| Crystal | Symmetry | Case | Theory | Remark | Result | measured |
|---|---|---|---|---|---|---|
| Cd2SnGeO6 | R3 | - | PBE | - | cell volume per atom 11.9 A^3/atom | - |
| LaMn3Ga2 | P6/mmm | - | PBE | - | largest atomic spin magnetic moment 3.100 μB | - |
| BiMgNa | P4/nmm | - | GW (G0W0 from PBE) | - | computed minimum direct energy gap 0.705 eV | - |
| OsIrGe | P4/nmm | - | SevenNet-l3i5 (machine-learned potential) | - | cell volume per atom 15.4 A^3/atom | - |
| Mo2O8TiV | Pmmm | - | PBE | doubtful: the cells may be in different spin or electronic states, so their differences needn't come from the stated change | DOS near EF (about ±0.4 eV) 0.524 states/eV per atom | - |
| H2O4Te | P212121 | -1.5% (001) biaxial strain | rev-vdW-DF2 | - | CBM effective mass 0.57 m_e | - |
| cubic CsI3Pb | - | - | PBE | doubtful: it includes the strain energy of another functional's geometry | ΔE relative to Pnma 36.81 meV/atom | - |
| SeTeTi | - | free-standing 2D crystal, using the HfSeTe cell parameters | PBEsol | doubtful | DOS near EF (about ±0.2 eV) 0.263 states/eV per atom | - |
| Ag2TaSbO6 | R-3 | +1.8% shear strain between [1-100] and [0001] | PBEsol | - | CBM effective mass 0.29 m_e | - |
| BIn4P5 | Cm | - | r2SCAN | - | CBM effective mass 0.32 m_e | - |
| Al3Ga3N4P2 | Cm | - | PET-MAD-S 1.6 (machine-learned potential) | without LO-TO splitting | maximum zone-center phonon frequency (no LO-TO splitting) 732 1/cm | - |
| SeTeV | P-3m1 | 25% unlike-species pairs, P-3m1 ordering | LDA | - | E_form -0.51 eV atom⁻¹ | - |
| In3O6V | R3 | - | PET-OMat-S (machine-learned potential) | - | arithmetic mean of the Voigt and Reuss shear moduli 58.94 GPa; Young's modulus (Voigt–Reuss–Hill average) 157.5 GPa; c11 263.3 GPa; c12 145.6 GPa; c13 108.3 GPa; c33 210.4 GPa | - |
| In3Ni2 | P-3m1 | - | PBE | - | cell volume per atom 18.3 A^3/atom | volume 17.65 Å³/atom (diffraction) |
| BaIr6Si4Ti | P6/mmm | - | PBE | doubtful | DOS near EF (about ±0.4 eV) 0.589 states/eV per atom | - |
| Hg3Mg3Se2Te4 | P3m1 | using the Cd3Hg3Se2Te4 cell parameters | PBEsol | - | c44 10.57 GPa; Poisson's ratio (Voigt–Reuss–Hill average) 0.343; longitudinal sound speed in the polycrystalline material 3.074 km/s; speed of sound (shear waves, polycrystal) 1.505 km/s; elastic-constant Debye temperature TD 158.0 K | - |